{"formula": "TiMoGeC3", "sg": "P3m1", "case": "+0.8% biaxial strain in the (0001) plane", "xc": "HISS", "cell volume per atom [A^3/atom]": 12.4}
{"formula": "Heusler InMnPd2", "case": "-1.5% biaxial strain in the (001) plane", "xc": "DFT-PBEsol", "cell volume per atom [A^3/atom]": 15.7}
{"formula": "lithium hafnium chloride (Li2HfCl6)", "sg": "#148", "case": "-1% uniaxial strain along [11-20]", "xc": "HSE06+D3", "cell volume per atom [A^3/atom]": 22.8}
{"formula": "SnSe2O6", "sg": "P21/c", "xc": "WC", "cell volume per atom [A^3/atom]": 15.1}
{"formula": "strontium zirconium aluminum oxide (Sr3ZrAl2O9)", "sg": "#164", "xc": "HSEsol", "cell volume per atom [A^3/atom]": 11.6}
{"formula": "scandium nitride (ScN)", "sg": "#187", "xc": "WC", "cell volume per atom [A^3/atom]": 11.5, "experiment": "ScN (Fm-3m): volume = 11.39 Å³/atom (diffraction)"}
{"formula": "rubidium lanthanum oxide (RbLaO2)", "sg": "#160", "xc": "DFT (LDA)", "cell volume per atom [A^3/atom]": 18.7, "experiment": "RbLaO2 (R-3m): volume = 19.82 Å³/atom (diffraction)"}
{"formula": "Cl4K2Te", "sg": "#139", "xc": "vdW-DF2", "cell volume per atom [A^3/atom]": 31.9}
{"formula": "barium silver bismuth sulfide (BaAgBiS3)", "sg": "#11", "xc": "DFT-PBEsol", "cell volume per atom [A^3/atom]": 25.4}
{"formula": "Nb2Pd", "sg": "P4/nmm", "xc": "MS-PBEl", "cell volume per atom [A^3/atom]": 16.8}
{"formula": "ordered Hf0.5Zr0.5S2", "sg": "#10", "case": "-0.8% biaxial strain in the (001) plane", "xc": "rev-vdW-DF2", "cell volume per atom [A^3/atom]": 22.0}
{"formula": "hafnium palladium phosphide (HfPd2P2)", "sg": "#164", "xc": "HSEsol", "cell volume per atom [A^3/atom]": 15.9}